Computed values

compound & symmetry & system & measured & theory & remark & result \\
\hline
hexagonal MnGa$_{2}$Al$_{6}$ & P$\bar{6}$2m & +2% uniaxial strain along [0001] & - & mBEEF & - & theoretical E$_{g}$ 0.00 eV \\
monoclinic SrV$_{3}$O$_{8}$ & P2$_{1}$/m & - & - & HSE06 & - & theoretical E$_{g}$ 2.77 eV \\
orthorhombic Mn$_{3}$In$_{2}$Si & Cmmm & - & - & HSEsol & doubtful: the cells may differ in a second way, such as a distortion that only some of them made, so their differences needn't come from the stated change & maximum site-projected spin moment 4.353 μ_B \\
monoclinic Au$_{8}$InSn$_{2}$ & C2/m & -2.25% biaxial strain in the (001) plane & - & HSE06 & - & theoretical E$_{g}$ 0.00 eV \\
monoclinic CH$_{7}$N$_{7}$O$_{4}$ & Pc & - & - & HSE06+D3 & - & theoretical E$_{g}$ 3.84 eV \\
AgAl & P213 & - & AgAl (R-3m): volume = 17.18 Å³/atom (diffraction) & PBEsol & - & volume per atom 16.4 Å^3/atom \\
Ti$_{4}$AlN$_{3}$ MAX phase & - & +1% biaxial strain in the (10-10) plane & unstrained Ti4AlN3 (P63/mmc): volume = 11.33 Å³/atom (diffraction) & MACE-MPA-0 (machine-learned potential) & - & volume per atom 11.5 Å^3/atom \\
tetragonal TiAg$_{3}$ & P4/nmm & - & - & EAM (force field) & - & lowest q = 0 optical phonon frequency ν$_{opt}$ (minus sign if imaginary) 44.18 cm⁻¹ \\